First-principles data

According to BLYP+D3, the neutral O interstitial (Oᵢ) in orthorhombic Ge₃Si₃N₈ (Imm2) (28-atom supercell, referenced to the pure elements) (remark: doubtful: it includes the strain energy of another functional's geometry) has a defect formation energy of 2.07 eV.
At the PBE level, the (001) surface of TlCl (Fm-3m) (13.1 Å film) shows a surface energy of 0.06 J/m2.
At the PBE level, tetragonal sodium tetrafluoroaurate (NaAuF₄) (I4/mcm) shows a lattice constant a of 5.783 Å and a lattice constant c of 10.65 Å. Experiment gives it a = 5.64, c = 10.49 Å (powder diffraction).
According to PBE, trigonal TiCoGe (P31m) has a net moment of 0.08 μB/atom.
According to SevenNet-l3i5 (machine-learned potential), a C dopant on a N site (C_N) in tetragonal CaGaN (P4/nmm) (1-in-8 replacement) has a substitution energy of 3.17 eV.
According to PBEsol, the tetragonal Zn₅S₄Te (100) surface (I-4m2) (slab thickness = 3.9 Å) (remark: doubtful: the cells may differ in a second way, such as a distortion that only some of them made, so their differences needn't come from the stated change) has a computed band gap of 1.77 eV.
At the PBEsol level, a F dopant on an O site (F_O) (next to 2 Hf and 1 Sn) in orthorhombic HfSnO₄ (Cmmm) (6.25% F doping, +3% biaxial strain in the (001) plane ({001} in the parent tetragonal cell)) shows a lattice constant a of 6.977 Å, a lattice constant b of 7.029 Å, a lattice constant c of 3.191 Å, a mean distance from the doped site to its 3 nearest neighbours of 2.242 Å and a change in volume per atom of 1.351 %.
According to PBE, tetragonal BaSrRuSnO₆ (I-4) has an energy of formation of -1.93 eV/atom.
According to HSE03, beta-quartz germania has a computed band gap of 4.95 eV. Measurements on GeO2 (rutile, P42/mnm) find a band gap of 4.68 eV.
At the LDA level, cubic Cs₂NaScF₆ (Fm-3m) shows an energy of formation of -3.55 eV/atom.
At the HSE06 level, a Ce dopant on an Y site (Ce_Y) in cubic Cs₂AgYCl₆ (Fm-3m) (1-in-4 replacement) shows a computed gap between filled and empty levels of 4.691 eV, a net spin moment of the cell of 1 μB and a largest spin moment on one atom of 0.984 μB.
According to SevenNet-0 (machine-learned potential), the (11-20) surface of CuGaS2 (P3m1) (3.7 Å film) has a surface energy of 0.19 J/m2.
At the SCAN level, Al3GaN2P2 (Pm) (remark: doubtful: it includes the strain energy of another functional's geometry) shows an energy of mixing from Ga2NP and Al2NP in the Pmn21 structure of 35.61 meV/atom.
According to HSE06, monoclinic Sc₄Y₃N₇ (C2/m) has a computed widest gap near the Fermi level of 0.953 eV and a computed gap between filled and empty levels of 0.953 eV.
According to PBEsol, monoclinic In₄P₂AsSb (Pm) has a volume of 28.3 Å³/atom.
According to PBEsol, Ga4Sb3As (P-43m) has a volume of 27.0 Å³/atom.
At the rev-vdW-DF2 level, N substituting for S in TaMoSSe3 (P3m1) (1 in 4) shows a density of states within about 0.4 eV of the Fermi level of 0.424 states/eV per atom.
According to PET-OMat-S (machine-learned potential), orthorhombic Fe₂CoNiB₂ (Fmm2) has an energy of formation of -0.26 eV/atom.
According to r²SCAN, cubic europium(II) sulfide (EuS) (Fm-3m) has a net moment of 3.49 μB/atom. As measured, it has a saturation moment per atom of 3.4 μB (extrapolated to 0 K).
According to HSE06@PBE, the (110) surface plane of gallium arsenide (GaAs) (slab thickness = 16.3 Å) has an ionization energy of 5.25 eV. Experimentally, the (110) surface of GaAs (F-43m) has an ionisation energy of 5.47 eV (single crystal, (110) face, cleaved surface, photoelectric yield spectra).
At the PBEsol level, monoclinic Hf₅C₂N₃ (C2/m) shows an energy of formation of -1.64 eV/atom.
According to PBEsol, a (110) surface slab of zinc germanium arsenide (ZnGeAs₂) (~8 Å thick) has a computed smallest direct gap of 0.871 eV.
According to PBEsol, the monoclinic ScInN₂ (010) surface (C2/m) (slab thickness = 6.5 Å) has an ionization energy of 4.40 eV.
At the PBEsol level, a Ge dopant on a P site (Ge_P) (site 1 of 6) in monoclinic TaNbP₂ (Cm) (5.56% Ge-doped) shows a lattice constant a of 15.07 Å, a lattice constant b of 3.316 Å, a lattice constant c of 10.01 Å, a mean distance from the doped site to its 6 nearest neighbours of 2.576 Å and a change in volume per atom of 0.577 %.
At the PET-OMAD-S+D3(BJ) (machine-learned potential) level, cubic ScAl₃N₄ (Pm-3m) shows a bulk modulus of 232 GPa.
According to PBEsol, TaW2Mo (C2/c) has a shortest distance between two atoms of 2.744 Å.
According to PBEsol, tetragonal Sr₂ZrRuO₆ (I4/m) has a density of states within about 0.4 eV of the Fermi level of 0.294 states/eV per atom, a spin polarisation near the Fermi level of -60.66 % and a largest spin moment on one atom of 1.058 μB.
At the PET-MAD-S 1.6 (machine-learned potential) level, rhombohedral CuInSSe (R3m) (remark: without LO-TO splitting) shows a top optical phonon of 347 cm-1.
At the PBEsol level, the (001) surface of La2SO6 (C2/c) (15.9 Å film) shows a surface energy of 0.79 J/m2.
According to PBEsol, the trigonal TaMoN₂ (10-10) surface (P-3m1) (slab thickness = 9.9 Å) has a surface energy of 2.31 J/m2.
At the vdW-DF-cx level, the orthorhombic TaNbAsP (010) surface (Imm2) (slab thickness = 3.4 Å) shows an electron affinity of 4.88 eV.
At the MACE-MPA-0 (machine-learned potential) level, rhombohedral silver tantalate (AgTaO₃) (R-3c) shows a volume of 12.5 Å³/atom. When AgTaO3 (R3c) is measured, the volume is 12.10 Å³/atom (diffraction).